- NaVSi₂O₆ pyroxene: rVV10, Reuss's bound, as under hydrostatic pressure bulk modulus B0 109 GPa [experiment: bulk modulus = 114.7 GPa (single crystal, single-crystal XRD in diamond-anvil cell to 11 GPa)]
- aluminum antimonide: r2SCANh (remark: without LO-TO splitting) ω_max(Γ) 318 cm-1 [experiment: highest zone-centre phonon = 319 cm⁻¹ (infrared reststrahlen reflectivity)]
- ilmenite NiTiO3 (space group R-3): HSE06 (remark: in its own antiferromagnetic order) magnetization M 0.00 Bohr magnetons per atom [experiment: saturation moment per atom = 0.446 μB (in a saturating field, 1.5 K, pulsed-field magnetisation)]
- hausmannite (manganese(II,III) oxide): vdW-DF2 m_spin(Mn) 3.79 μB [experiment: ordered moment = 4.65 μB (for Mn, the largest, on the Mn²⁺ site, at 4.2 K, by neutron diffraction)]